When a (010) slab of HZO (HfZrO4) [P2_1/m] (d_slab = 3.6 Å) is calculated with HSE06@PBE, the calculated band gap is 5.6 eV.
When the (010) surface of β-Mn2V2O7 [C2/m] (12.8 Å film) is calculated with LDA, the calculated band gap is 0.0 eV. Measurements on bulk Mn2V2O7 (beta, monoclinic thortveitite-like, C2/m) find a band gap of 1.75 eV (powder, UV-vis diffuse reflectance).
When a sheet of In3GaTe4 [Pm] (1 layer) is calculated with PBE+D3(BJ), the calculated band gap is 1.5 eV.
We ran PBE on the (0001) surface of Li3Ga2 [R-3m] (13.8 Å film) and found that its calculated band gap is 0.0 eV.
When Mg2CdZn3O6 [P31m] is calculated with HSE06@PBE, the calculated band gap is 3.0 eV.
When the (110) surface of chalcopyrite CuGaSe2 [I-42d] (5.9 Å film) is calculated with HSE06+D3(BJ), the calculated band gap is 1.5 eV. Experimentally, bulk CuGaSe2 (chalcopyrite, I-42d) has a band gap of 1.68 eV (300 K).
We ran PW91 on a (11-20) slab of titanium monosulfide (TiS) [P-6m2] (d_slab = 8.0 Å) and found that its calculated band gap is 0.0 eV.
We ran HSE06@PBE on 2H-MoTe2 [P63/mmc] and found that its calculated band gap is 1.1 eV. In the lab, it shows a band gap of 0.86 eV (2H, 300 K, near-infrared transmission in diamond anvil cell).
We ran HSE06@PBE on a sheet of Bi2SeTe2 [R3m] (layer count 3) and found that its calculated band gap is 0.6 eV. As measured, Bi2SeTe2 (R-3m) has a band gap of 0.3 eV (n-type).
We ran optB86b-vdW on a (001) slab of WMo2Si6 [C222] (d_slab = 13.2 Å) and found that its calculated band gap is 0.0 eV.
We ran PBEsol on indium tantalate (InTaO4) [Cmcm] and found that its calculated band gap is 2.8 eV.
When the (10-10) surface of w-BN [P63mc] (11.0 Å film) is calculated with HSE06@PBE, the calculated band gap is 5.3 eV. Measurements on bulk BN (hexagonal, P63/mmc) find a band gap of 5.95 eV.
When the (11-20) surface of wurtzite MgTe [P63mc] (20.5 Å film) is calculated with HSE06, the calculated band gap is 3.4 eV. As measured, bulk MgTe (β, wurtzite, P63mc) has a band gap of 3.49 eV (direct).
We ran HSE06 on Zn2AsBr [R3m] and found that its calculated band gap is 0.3 eV.
When a (110) slab of gallium arsenide (GaAs) (d_slab = 10.1 Å) is calculated with PBEsol, the calculated band gap is 0.7 eV. As measured, bulk GaAs (cubic, F-43m) has a band gap of 1.42 eV (direct).
We ran RPBE on a (100) slab of AgNiIn [I4mm] (d_slab = 4.7 Å) and found that its calculated band gap is 0.0 eV.
We ran HSE06@PBE on a sheet of tungsten sulfoselenide (WSeS) [C2/m] (layer count 3) and found that its calculated band gap is 1.7 eV. As measured, WSeS (P3m1) has an optical gap of 1.89 eV (film, 1 layer, 4 K, reflectance contrast and photoluminescence).
When a (11-20) slab of rhombohedral lanthanum cobaltite (d_slab = 5.4 Å) is calculated with PBEsol, the calculated band gap is 0.0 eV. As measured, bulk LaCoO3 (R-3c) has a band gap of 0.3 eV (at an unstated temperature, by optical conductivity).
We ran optB88-vdW on a sheet of Mo2STe3 [Pmc2_1] (layer count 2) and found that its calculated band gap is 0.6 eV.
When Zn6TeSO4 [Cm] is calculated with HSE06@PBE, the calculated band gap is 1.9 eV.
We ran HSE06@PBE on the (100) surface of HfGeO4 [Cmmm] (13.1 Å film) and found that its calculated band gap is 2.9 eV.
When Hf4Se3S5 [Cm] is calculated with BLYP, the calculated band gap is 0.6 eV.
When a (10-11) slab of silver (Ag) [R-3m] (d_slab = 7.4 Å) is calculated with SCC-DFTB (tight binding), the calculated band gap is 0.0 eV. Measurements on bulk Ag (Fm-3m) find a band gap of 0 eV (a metal, no gap).
We ran SCAN on delafossite AgRhO2 and found that its calculated band gap is 1.0 eV. Experimentally, AgRhO2 (R-3m) has a band gap of 1.7 eV (powder, diffuse reflectance).